Task: estimate the DFT-PBE result for Li3V2SbO6 [C2/m] (remark: doubtful).
Answer: DOS within ~0.4 eV of E_F 0.413 states/eV per atom and spin polarisation of the electronic states near the Fermi level 100 %

Q: What does PBE+D3(BJ) give for ordered InTe₀.₂₅Se₀.₃₇₅S₀.₃₇₅ [No. 156] ([11̄00] axis strained uniaxially by -1.6%)?
A: The mean atomic volume is 29.5 Å³ per atom.

Q: What does DFT-PBE give for Nb2RuC [P63/mmc]?
A: The formation enthalpy is -0.39 eV/atom.

Task: estimate the rSCAN result for Cu [No. 225].
Answer: mean atomic volume 11.5 Å³ per atom
Experimentally, it has a volume of 11.79 Å³/atom (293 K, diffraction).

Task: estimate the DFT (LDA) result for Zr3TiSi4 [Pm].
Answer: DOS within ~0.2 eV of E_F 0.288 states/eV per atom

Q: What does PW91 give for pyrochlore Hf₂La₂O₇ [No. 227]?
A: The theoretical E_g (direct) is 4.494 eV.

Q: What does DFT-PBEsol give for a two-dimensional structure of Sn₂TiS₃Se₃ (+1% uniaxial strain along the shortest lattice vector)?
A: The theoretical bandgap is 0.00 eV.

Task: estimate the DFT (LDA) result for Al₁₀NbW [No. 149].
Answer: mean atomic volume 15.2 Å³ per atom

Q: What does DFT-PBEsol give for ordered In₀.₅Ga₀.₅P₀.₅As₀.₅ [No. 8] ([010] axis strained uniaxially by +0.75%)?
A: The maximum distance from P to its first-shell neighbors is 2.555 angstrom and the mean transverse strain ε_trans is -0.190 %.

Q: What does DFT-PBEsol give for ZnCo [No. 187] (+1.5% equibiaxial strain in (0001))?
A: The theoretical bandgap is 0.00 eV.

Q: What does DFT-PBE give for CoCr₁₃P₆ [No. 156]?
A: The net magnetic moment μ is 0.00 μB/atom.

Q: What does DFT-PBEsol give for pyrochlore Ti₂La₂O₇ [No. 227] (-1% equibiaxial strain in (001)) (remark: without LO-TO splitting)?
A: The highest-frequency Γ mode without LO–TO splitting is 725 1/cm.

Q: What does PET-OMat-S (machine-learned potential) give for Ti₂InTlS₆ [No. 25] (remark: doubtful: it relaxed to a cell whose proportions differ from the given one's by over 8%)?
A: The formation enthalpy is -0.75 eV/atom.

Task: estimate the DFT-r2SCAN result for cristobalite-type BPO₄ [No. 82] ([110] axis strained uniaxially by -1%).
Answer: theoretical E_g (direct) 8.518 eV

Q: What does PBE0@PBE give for Bi₂Mg₂Sr [No. 164] ([112̄0] axis strained uniaxially by +1.2%)?
A: The theoretical bandgap is 1.68 eV.

Task: estimate the DFT-PBEsol result for TiMoN₂ [No. 123] (under 2.5 GPa pressure).
Answer: mean atomic volume 9.5 Å³ per atom

Task: estimate the BLYP result for rhombohedral LaOF [R-3m].
Answer: formation enthalpy -4.11 eV/atom
When it is measured, the formation enthalpy is -1211 kJ/mol (powder, 298 K, oxide melt drop solution calorimetry).

Q: What does DFT-PBE give for NiPd₂Mo₂Si₄ [No. 156]?
A: The mean atomic volume is 16.0 Å³ per atom.

Q: What does PET-OMAD-S+D3(BJ) (machine-learned potential) give for ordered In₀.₅Ga₀.₅Te [No. 186] (remark: without LO-TO splitting)?
A: The highest-frequency Γ mode without LO–TO splitting is 250 1/cm.

Q: What does PBE+U give for HfO2 [P42/nmc]?
A: The average electron effective mass is 0.86 mₑ.

Task: estimate the DFT-PBE result for ordered Sc₀.₂Ga₀.₄Al₀.₄N [No. 12].
Answer: a-axis lattice constant 9.902 angstrom, lattice constant b 3.016 angstrom, cell parameter along the c axis 7.393 angstrom, density 5.313 g/cm^3 and mean NN distance 2.060 angstrom

Q: What does AM05 give for AuLi₂ [No. 140]?
A: The mean atomic volume is 17.5 Å³ per atom.

Task: estimate the DFT (LDA) result for cubic MnLaO₃.
Answer: theoretical bandgap 0.00 eV
Experiment gives MnLaO3 (perovskite, Pnma) a band gap of 1.1 eV.

Task: estimate the RPBE result for HfZrN2 [P4/mmm].
Answer: DOS within ~0.2 eV of E_F 0.327 states/eV per atom and Fermi velocity averaged over the Fermi surface 9.634 10⁵ m/s

Task: estimate the DFT-r2SCAN result for Nb₄Fe₂Rb₂O₁₃ [No. 12].
Answer: theoretical gap between occupied and unoccupied bands at the sampled k-points (may overestimate the band gap, reported as 0 below 0.1 eV) 0.13 eV

Task: estimate the DFT-PBEsol result for CoGe₃Ni₂Si₃ [No. 119] (keeping the CoPd₃Ni₂Si₃ lattice).
Answer: mean NN distance 2.378 angstrom and avg. NN distance at the Ge site (4 neighbors) 2.390 angstrom

Q: What does DFT-PBE give for LiTl2InF6 [Fm-3m] (+1% uniaxial strain along [001])?
A: The static ε_r is 32.3.

Q: What does PET-MAD-S 1.6 (machine-learned potential) give for MgSrSe₂ [No. 166]?
A: The elastic stiffness c44 is 37.31 GPa.

Q: What does rev-vdW-DF2 give for ordered W₀.₅Mo₀.₅SeTe [No. 156] (-1% equibiaxial strain in (0001))?
A: The directionally averaged hole effective mass (harmonic mean) is 1.387 mₑ, the strain-induced change in total energy is 2.718 meV/atom and the average in-plane stress (tensile positive) is -1.870 GPa.

Q: What does DFT-PBEsol give for Nb₃TiCN₃ [No. 123] (-2% equibiaxial strain in (001)) (remark: doubtful: the k-mesh, or the interpolation on it, may be too coarse)?
A: The DOS within ~0.2 eV of E_F is 0.425 states/eV per atom.

Q: What does DFT-PBE give for Bi₂SnMg [No. 160] (remark: doubtful)?
A: The DOS within ~0.2 eV of E_F is 0.199 states/eV per atom.

Task: estimate the RPBE result for ordered Sn₀.₁₂₅Si₀.₈₇₅ [No. 146].
Answer: formation enthalpy 0.23 eV/atom